Simulation summary

Within GW (G₀W₀@HSE06), K2BiIO6 in Fm-3m is found to have a calculated band-gap energy of 3.1 eV.
NiPtCo₄ in P6/mmm, #191 was studied in PET-OMat-S (machine-learned potential), where its isotropic shear modulus μ (Hill approximation) equals 72.09 GPa, its isotropic Young's modulus in the Voigt–Reuss–Hill (VRH) scheme equals 192.2 GPa, its elastic stiffness coefficient c11 equals 337.4 GPa, its elastic stiffness coefficient c12 equals 137.4 GPa, its elastic stiffness coefficient c13 equals 103.7 GPa and its elastic stiffness coefficient c33 equals 359.7 GPa.
Within GFN1-xTB (tight binding), cubic BAs in F-43m, #216 (remark: without LO-TO splitting) is found to have a top zone-centre optical mode of 703 cm^-1. Experimentally, it has a highest zone-centre phonon of 698 cm⁻¹ (zinc blende, single crystal, 294 K, Raman spectroscopy).
Within PBEsol, Al₅AuLa in P4/mmm, #123 is found to have an elastic stiffness coefficient c33 of 164.8 GPa, an elastic stiffness coefficient c44 of 41.10 GPa, a ν_H of 0.243, a longitudinal wave velocity of the polycrystalline aggregate of 5.129 km s⁻¹, a polycrystalline transverse sound velocity of 2.987 km s⁻¹ and a Debye temperature (elastic) of 364.6 K.